Formula, Space group, Case, Functional, Remark, Result, experimental value
orthorhombic MgHg₂S₃(010) slab, "Imm2, No. 44", t_film = 18.4 Å, HSE06, -, E_vac − E_VBM 6.63 eV, -
GeSbTe3, R3m, "sheet, 3 layers", HSE06, doubtful, electron work function 5.01 eV, -
trigonal Mg₃Y₃Zn₂Al, "P31m, No. 157", "neutral aluminum-on-magnesium antisite defect (AlMg), 27 atoms per supercell", HSE06, -, DOS within ~0.4 eV of EF 0.447 states/eV per atom, -
triclinic Os₂AlInO₈, "P1̄, No. 2", -, HSE06, doubtful, magnetic moment 0.17 μB per atom, -
monoclinic MoRuNi(010) slab, "P2₁/m, No. 11", t_film = 4.2 Å, PBEsol, -, DOS within ~0.2 eV of EF 1.243 states/eV per atom, -
ε-GaSe, -, -, r2SCAN+D3(BJ), -, a-axis lattice constant 3.753 Å; lattice constant c 16.07 Å, a = 3.755 Å
monoclinic Pd₈Si₂P, "C2/m, No. 12", -, r2SCAN, -, minimum distance between any two atoms 2.321 Å, -
monoclinic Ca₂PtSi, "P2₁/m, No. 11", -, AM05, doubtful: it includes the strain energy of another functional's geometry, formation energy -0.73 eV atom⁻¹, -
Zr3Pt2PdZn3, P-62m, "(10-10) surface, 6.2 Å film", HSE06, -, computed E_gap 0.00 eV, -
tetragonal CuPN₂, "I4̄2d, No. 122", "aluminum-for-copper substitution (AlCu), 1/8 substitution", PBEsol, -, substitutional energy 2.02 eV, -
antiperovskite Ca₃SnO, -, "sodium-for-calcium substitution (NaCa), 16.7% Na substitution", r2SCAN, -, computed highest occupied to lowest unoccupied eigenvalue gap 0.000 eV, -
tetragonal ZrGeO₄, "I4₁/amd, No. 141", -, HSE06, -, C44 93.33 GPa; ν (Hill average) 0.313; longitudinal wave velocity of the polycrystalline aggregate 7.909 km/s; transverse sound velocity vt of the polycrystalline aggregate 4.129 km/s; Debye temperature from elastic constants 605.8 K, -
orthorhombic NbWMo₂Se₈, "Imm2, No. 44", "neutral vacant selenium site (VSe) (site 3 of 4), 24-atom supercell, referenced to the pure elements", rVV10, -, formation energy 2.99 eV, -
tetragonal NbFeNi₂, "I4/mmm, No. 139", -, PBEsol, -, DOS within ~0.2 eV of EF 0.808 states/eV per atom; Fermi velocity averaged over the Fermi surface 2.730 10⁵ m/s; DOS spin polarization near EF -56.90 %; Voigt–Reuss–Hill shear modulus 96.05 GPa; Hill-averaged Young's modulus 251.5 GPa; C11 274.9 GPa, -
Lu4B3C4, P2/m, "Si substituting for C (site 2 of 2), 1 in 16", PET-OMat-S (machine-learned potential), -, substitutional energy 3.07 eV, -
rhombohedral Al₄Hf₂ZrC₆, "R3m, No. 160", "lead-for-aluminum substitution (PbAl) (site 3 of 4), 1/16 substitution", HSE06, -, substitutional energy 3.64 eV, -